DFT results

## Cu2CoSnS4 (Fmm2), +3% uniaxial strain along [001], other dimensions held
PBE results
magnetic moment per atom: 0.00 μ_B/atom

## face-centered cubic Er, uniaxial strain ∥ [001]: +1.6%, transverse dimensions constant
PBEsol results
magnetic moment per atom: 2.19 μ_B/atom
experiment: unstrained Er (P63/mmc): saturation moment per atom 9.1 μB (0 K)

## antiperovskite Co₃ZnC
PBEsol results
magnetic moment per atom: 0.20 μ_B/atom

## Pd-Ni compound PdNi (No. 187), +2.25% (101̄0) biaxial strain, out-of-plane dimension fixed
AM05 results
magnetic moment per atom: 0.55 μ_B/atom

## gadolinium yttrium nitride GdYN₂ (No. 187), pressurized to 5 GPa
HSEsol results
magnetic moment per atom: 1.75 μ_B/atom

## titanium yttrium oxide TiYO₃ (No. 156), pressurized to 10 GPa
LDA results
magnetic moment per atom: 0.18 μ_B/atom
experiment: TiYO3 (orthorhombic GdFeO3-type perovskite, Pnma) at ambient pressure: saturation moment per atom 0.168 μB (single crystal, 5 K, SQUID magnetometry)

## tin hafnium ruthenium oxide Sn₂HfRuO₆ (No. 123), at the lattice parameters of Sn₂HfZrO₆
WC results
magnetic moment per atom: 0.16 μ_B/atom

## iron indium phosphide Fe₂InP (No. 4), -1.6% equibiaxial strain in (100)
PBEsol results
magnetic moment per atom: 0.54 μ_B/atom

## strontium zirconium ruthenium oxide Sr₂ZrRuO₆ (No. 87), -1.5% equibiaxial strain in (001)
PBEsol results
magnetic moment per atom: 0.20 μ_B/atom

## scandium iron chromium silicide Sc₂Fe₃CrSi₄ (No. 28)
PBE results
magnetic moment per atom: 0.19 μ_B/atom

## hafnium vanadium titanium oxide HfV₂TiO₈ (No. 35)
PW91 results
magnetic moment per atom: 0.17 μ_B/atom

## Co-Rh compound Co₅Rh (No. 25)
PBE results
magnetic moment per atom: 1.50 μ_B/atom

## gadolinium gallium aluminum oxide GdGaAl₂O₆ (No. 8), at the lattice parameters of InGaAl₂O₆
r2SCAN results
magnetic moment per atom: 0.70 μ_B/atom

## Pd-Co compound PdCo (No. 166)
PBE results
remark: not the ground state
magnetic moment per atom: 0.00 μ_B/atom
experiment: PdCo (alloy, Fm-3m): saturation moment per atom 1.165 μB (magnetic induction)

## CuHf (Pm-3m)
RPBE results
remark: doubtful
magnetic moment per atom: 0.00 μ_B/atom

## molybdenum rhenium telluride MoReTe₄ (No. 187), pressurized to 1.5 GPa
PBE results
magnetic moment per atom: 0.10 μ_B/atom

## Gd2CoSi2 (C2/m)
PBE+U results
magnetic moment per atom: 2.96 μ_B/atom

## SnCuMgGeO₆ (No. 146)
TPSS results
magnetic moment per atom: 0.10 μ_B/atom

## C15 Fe₂Zr (No. 227)
PBEsol results
magnetic moment per atom: 1.01 μ_B/atom
experiment: saturation moment per atom 1.07 μB (C15)

## Cu₂EuGeS₄ (No. 152)
PBE+U results
magnetic moment per atom: 0.88 μ_B/atom

## RbMgVF6 (Imma)
r2SCAN results
magnetic moment per atom: 0.22 μ_B/atom

## iron nickel boride Fe₃NiB₄ (No. 44)
r2SCAN results
magnetic moment per atom: 0.62 μ_B/atom

## V₂SSe₂ (No. 164), pressurized to 0.5 GPa
LDA results
magnetic moment per atom: 0.77 μ_B/atom

## niobium iron germanide NbFe₆Ge₆ (No. 191)
PBEsol results
magnetic moment per atom: 0.86 μ_B/atom

## manganese iron gallium arsenide MnFeGaAs (No. 4), +0.75% equibiaxial strain in (010)
PBE results
magnetic moment per atom: 0.76 μ_B/atom

## cesium rhodium platinum fluoride Cs₄RhPtF₁₂ (No. 164)
PBE results
magnetic moment per atom: 0.06 μ_B/atom

## Co-Mg-Pb compound Co₄MgPb (No. 187), pressurized to 10 GPa
PBEsol results
magnetic moment per atom: 0.65 μ_B/atom

## FeZnPBr (Pm)
r2SCAN results
magnetic moment per atom: 0.00 μ_B/atom

## tantalum chromium carbide Ta₂CrC₃ (No. 164)
LDA (VWN) results
magnetic moment per atom: 0.24 μ_B/atom

## CrBr3, sheet, +1% biaxial strain in its plane
PBEsol results
magnetic moment per atom: 0.75 μ_B/atom

## CuIn2SnO6 (P-6m2), at 20 GPa
HSE06 results
magnetic moment per atom: 0.11 μ_B/atom

## bismuth cobalt nickel oxide Bi₂CoNiO₆ (No. 99), uniaxial strain ∥ [001]: +2%, transverse dimensions constant
rev-vdW-DF2 results
magnetic moment per atom: 0.14 μ_B/atom